First-principles data

GW (G0W0 from r2SCAN) gives Pb₂CdS₃ (Immm) (+1.6% (001) biaxial strain) a calculated direct band gap of 1.879 eV.

HISS predicts that wolframite TaInO₄ (+0.5% uniaxial deformation along [010]) has a calculated direct band gap of 6.428 eV.

GW (G0W0 from HSE06) predicts that CdTlNaS₂ (C2/m) has a calculated direct band gap of 2.311 eV.

vdW-DF-cx predicts that GaScSe₂O₆F₂ (Pm) (lattice fixed to that of LuScSe₂O₆F₂) has a calculated direct band gap of 2.941 eV.

vdW-DF3-opt1 gives ZrHf₂SSe₅ (Cm) (-1% (001) biaxial strain) a calculated direct band gap of 1.210 eV.

hybrid DFT (HSE06) gives Ag₂SrS₂ (I4/mmm) a calculated direct band gap of 1.692 eV.

DFT (PBEsol) predicts that La2Sn2S3OCl2 (Pm) (on the lattice of La2Pb2S3OCl2) has a calculated direct band gap of 1.626 eV.

RS-DDH predicts that TlLiNa₂I₄ (Cmmm) (+0.5% (010) biaxial strain) has a calculated direct band gap of 4.794 eV.

SOGGA11-X predicts that ZrTeS₄ (P2/m) (+1.8% [100]/[010] shear strain) has a calculated direct band gap of 3.070 eV.

mBEEF predicts that β-cristobalite SiO2 (I-42d) has a calculated direct band gap of 6.386 eV. In the lab, SiO2 (P42/mnm) shows an optical gap of 8.75 eV (single crystal, 290 K, optical absorption threshold).

rVV10 gives α-As₂Te₃ (C2/m) ((001) biaxial strain, ε_∥ = +2%, ε_⊥ = 0) a calculated direct band gap of 0.388 eV. Experimentally, unstrained As2Te3 (C2/m) has a band gap of 1.0 eV (298 K).

PBE0+SOC gives Ca₃BaTe₄ (P4/mmm) a calculated direct band gap of 2.557 eV.

hybrid DFT (HSE06) predicts that AgKF₂ (R3̄m) has a calculated direct band gap of 5.314 eV.

CAM-B3LYP predicts that ThCdLi₂Te₄ (P2/m) has a calculated direct band gap of 4.099 eV.

hybrid DFT (HSE06) gives MoWO₆ (R3m) (8 GPa) (remark: doubtful: two programs disagree under PBEsol) a calculated direct band gap of 3.286 eV.

GAM gives In₄HgP₄Se (R3m) a calculated direct band gap of 0.385 eV.

LMBJ gives ScGe₂TaO₈ (I4̄) a calculated direct band gap of 5.234 eV.

DFT (r2SCAN) gives Al₃ScN₄ (Amm2) ((010) biaxial strain, ε_∥ = +2%, ε_⊥ = 0) a calculated direct band gap of 3.658 eV.

SCAN predicts that AlYO₃ (P3m1) has a calculated direct band gap of 3.765 eV.

hybrid DFT (HSE06) gives InCuSr₂O₃Se (P4/nmm) (lattice fixed to that of Sr₂CuInO₃S) a calculated direct band gap of 1.928 eV. When unstrained InCuSr2O3Se (P4/nmm) is measured, the band gap is 1.88 eV (powder, diffuse reflectance).

DFT (PBEsol) gives AlAs (Pa3̄) (lattice fixed to that of GaAs) a calculated direct band gap of 0.357 eV. Measurements on unstrained AlAs (zincblende, F-43m) find a smallest direct gap of 3.02 eV (300 K).

hybrid DFT (HSE06) predicts that Nb₂Li₂Se₃S (P3m1) (-3% uniaxial deformation along [112̄0]) has a calculated direct band gap of 1.672 eV, an elastic strain energy of 8.463 meV/atom and a σ (uniaxial, tension positive) of -5.372 GPa.

hybrid DFT (HSE06) predicts that GaAg₂LaS₄ (I4̄) has a calculated direct band gap of 2.838 eV.

hybrid DFT (HSE06) gives WO2Cl2 (Pmc21) a calculated direct band gap of 3.273 eV. In the lab, WO2Cl2 (Cc) shows a band gap of 2.8 eV (UV-vis diffuse reflectance).

DFT (r2SCAN) predicts that InGa3P2Sb2 (P-4m2) has a calculated direct band gap of 0.340 eV.

optB88-vdW gives Ag2InBS4 (I-4) a calculated direct band gap of 1.254 eV.

evGW0@PBEsol gives Si2N2O (Cmc21) (-1.6% biaxial strain in the (100) plane) a calculated direct band gap of 7.428 eV.

DD-r2SCANH gives wurtzite ZnO (P63mc) (+1.6% biaxial strain in the (10-10) plane, other dimensions held) a calculated direct band gap of 2.578 eV. In experiments on unstrained ZnO (P63mc), the band gap is 3.44 eV.

hybrid DFT (HSE06) predicts that Al₂InP₂N (P3m1) has a calculated direct band gap of 0.787 eV and a m_h* (harmonic average over directions) of 0.332 m_0.

DD-RSH-CAM gives BiKS₂ (R3m) a calculated direct band gap of 2.589 eV. In experiments on BiKS2 (alloy, Fm-3m), the band gap is 1.23 eV (diffuse reflectance).

HISS predicts that Al₃Ga₂P₄As (Imm2) (-2.4% (010) biaxial strain) has a calculated direct band gap of 2.244 eV.

DFT (r2SCAN) gives K3Na6As2P (Immm) (-3% biaxial strain in the (010) plane) a calculated direct band gap of 1.447 eV.